DFT results

When Ba2LaNbO6 (space group C2/m) (ε_biax = -1% in the (100) plane) is calculated with DFT-PBEsol, the cell parameter a is 10.47 Å, the lattice constant b is 5.994 Å, the lattice constant c is 6.083 Å, the ρ is 6.359 g/cm³, the mean distance to the closest neighbouring atom is 2.164 Å and the shortest La–neighbor distance in the first coordination shell is 2.341 Å.

We ran DFT-PBE on willemite-II Si3N4 (space group I-43d) and found that its cell parameter a is 6.488 Å, its ρ is 3.412 g/cm³, its mean distance to the closest neighbouring atom is 1.756 Å, its shortest N–neighbor distance in the first coordination shell is 1.756 Å and its longest N bond length in the first coordination shell is 1.756 Å. As measured, Si3N4 (phase not stated) has a density of 3.184 g/cm³.

When Na2Co2Si2O7 (space group Ama2) is calculated with PBE+U, the cell parameter a is 13.82 Å, the lattice constant b is 9.446 Å and the lattice constant c is 5.156 Å.

When ordered Ge0.5Si2Sn0.5C2 (space group Imm2) (ε_biax = +2% in the (001) plane) is calculated with DFT-PBE, the cell parameter a is 3.185 Å, the lattice constant b is 18.40 Å, the lattice constant c is 4.593 Å, the ρ is 4.340 g/cm³, the mean distance to the closest neighbouring atom is 2.010 Å and the shortest C–neighbor distance in the first coordination shell is 1.888 Å.

When PbSnBi2 (space group P3m1) (ε_biax = +0.75% in the (0001) plane) is calculated with DFT-PBE, the cell parameter a is 5.099 Å, the lattice constant c is 6.944 Å, the ρ is 7.901 g/cm³, the mean distance to the closest neighbouring atom is 3.164 Å, the shortest Sn–neighbor distance in the first coordination shell is 3.166 Å and the longest Sn bond length in the first coordination shell is 3.697 Å.

We ran DFT-PBE on triiron silicide (Fe3Si) (space group Pm-3m) and found that its cell parameter a is 3.576 Å, its ρ is 7.102 g/cm³ and its mean distance to the closest neighbouring atom is 2.529 Å. As measured, Fe3Si (Fm-3m) has a density of 7.191 g/cm³ (single crystal, 293 K).

When NbMo3Se8 (space group Pmm2) is calculated with r2SCAN+D3(BJ), the cell parameter a is 3.345 Å, the lattice constant b is 12.85 Å, the lattice constant c is 5.794 Å, the ρ is 6.749 g/cm³ and the mean distance to the closest neighbouring atom is 2.537 Å.

We ran DFT-PBE on In3GaAs4 (space group R3m) and found that its cell parameter a is 4.301 Å, its lattice constant c is 42.21 Å, its ρ is 5.258 g/cm³ and its mean distance to the closest neighbouring atom is 2.606 Å.

When Cs3NiF5 (space group P4/mbm) is calculated with PBE+U, the cell parameter a is 7.960 Å and the lattice constant c is 6.737 Å.

We ran DFT-PBE on MnCoAlSi (space group F-43m) (-0.75% uniaxial strain along [111]) and found that its cell parameter a is 5.631 Å, its ρ is 6.285 g/cm³, its mean distance to the closest neighbouring atom is 2.420 Å, its shortest Al–neighbor distance in the first coordination shell is 2.426 Å, its longest Al bond length in the first coordination shell is 2.442 Å and its mean transverse normal strain is 0.191 %.

We ran DFT-PBEsol on Nb2CrMnP2 (space group Pmn21) and found that its cell parameter a is 3.501 Å, its lattice constant b is 6.183 Å, its lattice constant c is 7.221 Å, its ρ is 7.535 g/cm³, its mean distance to the closest neighbouring atom is 2.383 Å and its shortest Mn–neighbor distance in the first coordination shell is 2.290 Å.

When InAgSi2O6 (space group I-42m) is calculated with DFT-PBE, the cell parameter a is 5.104 Å, the lattice constant c is 7.318 Å, the ρ is 6.530 g/cm³, the mean distance to the closest neighbouring atom is 1.934 Å, the shortest Si–neighbor distance in the first coordination shell is 1.830 Å and the longest Si bond length in the first coordination shell is 1.854 Å.

We ran DFT (r2SCAN) on ordered Ge0.5Sn0.5S0.5Te0.5 (space group P4/mmm) (at p = 4 GPa) and found that its cell parameter a is 4.154 Å, its lattice constant c is 5.723 Å, its ρ is 5.901 g/cm³ and its mean distance to the closest neighbouring atom is 2.861 Å.

We ran PBE+U on Ag2CoGe2O6 (space group Fdd2) and found that its cell parameter a is 7.461 Å, its lattice constant b is 22.24 Å and its lattice constant c is 7.976 Å.

When ordered In0.5Ga0.5As0.5Sb0.5 (space group Pmm2) (ε_biax = -1.6% in the (100) plane) is calculated with DFT-PBEsol, the cell parameter a is 4.337 Å, the lattice constant b is 4.257 Å, the lattice constant c is 6.027 Å, the ρ is 5.689 g/cm³, the mean distance to the closest neighbouring atom is 2.567 Å and the shortest Sb–neighbor distance in the first coordination shell is 2.610 Å.

When strontium monoselenide (SrSe) (space group Fm-3m) is calculated with DFT (LDA), the cell parameter a is 6.135 Å, the ρ is 4.793 g/cm³, the mean distance to the closest neighbouring atom is 3.067 Å, the shortest Sr–neighbor distance in the first coordination shell is 3.067 Å and the longest Sr bond length in the first coordination shell is 3.067 Å. Experiment gives SrSe (Fm-3m) a = 6.23 Å (cF8) and a density of 4.53 g/cm³ (rock-salt, calculated density).

We ran DFT-PBEsol on Ta5TiC6 (space group Cmmm) (uniaxial [100] strain of +1.5%) and found that its cell parameter a is 4.488 Å, its lattice constant c is 4.413 Å, its ρ is 13.01 g/cm³, its mean distance to the closest neighbouring atom is 2.186 Å and its mean transverse normal strain is -0.231 %.

We ran PBE+U on Gd3EuB24 (space group P4/mmm) and found that its cell parameter a is 4.124 Å and its lattice constant c is 16.51 Å.

We ran DFT-PBE on Eu3GaO (space group Pm-3m) (uniaxial [111] strain of +3%) and found that its cell parameter a is 4.976 Å, its ρ is 7.305 g/cm³, its mean distance to the closest neighbouring atom is 2.685 Å, its shortest Eu–neighbor distance in the first coordination shell is 2.488 Å, its longest Eu bond length in the first coordination shell is 2.488 Å and its mean transverse normal strain is -0.757 %.

When cobaltosic oxide (Co3O4) (space group Fd-3m) is calculated with DFT-PBEsol, the cell parameter a is 7.972 Å, the ρ is 6.313 g/cm³, the mean distance to the closest neighbouring atom is 1.897 Å, the shortest O–neighbor distance in the first coordination shell is 1.895 Å and the longest O bond length in the first coordination shell is 1.900 Å. In experiments on it, a = 8.09 Å (H1_1 (spinel type), diffraction) and the density is 6.07 g/cm³ (cubic, 298 K).

When HfTi4C2N3 (space group Imm2) is calculated with DFT-PBE, the cell parameter a is 3.087 Å, the lattice constant b is 4.340 Å, the lattice constant c is 15.41 Å, the ρ is 7.014 g/cm³, the mean distance to the closest neighbouring atom is 2.144 Å and the shortest Ti–neighbor distance in the first coordination shell is 2.109 Å.

We ran DFT-PBEsol on In2S2Se (space group Cc) (ε_biax = -3% in the (001) plane) and found that its cell parameter a is 11.19 Å, its lattice constant b is 6.491 Å, its lattice constant c is 7.132 Å, its ρ is 5.550 g/cm³, its mean distance to the closest neighbouring atom is 2.537 Å and its shortest S–neighbor distance in the first coordination shell is 2.510 Å.

When goethite (HFeO2) (ε_biax = +3% in the (010) plane) is calculated with DFT-PBE, the cell parameter a is 10.32 Å, the lattice constant b is 2.977 Å, the lattice constant c is 4.795 Å, the ρ is 4.008 g/cm³, the mean distance to the closest neighbouring atom is 1.441 Å and the shortest H–neighbor distance in the first coordination shell is 0.985 Å. Measurements on HFeO2 (Pnma) find a = 9.951, b = 3.018, c = 4.598 Å (273 K, diffraction, on the paper's own axes). Measurements on unstrained HFeO2 (goethite, Pnma) find a density of 4.37 g/cm³ (from specific gravity).

When TiPdNi2Si4 (space group Pm) (ε_biax = -2% in the (001) plane) is calculated with DFT (LDA), the cell parameter a is 5.526 Å, the lattice constant b is 2.895 Å, the lattice constant c is 6.468 Å, the ρ is 6.164 g/cm³, the mean distance to the closest neighbouring atom is 2.351 Å and the shortest Ti–neighbor distance in the first coordination shell is 2.488 Å.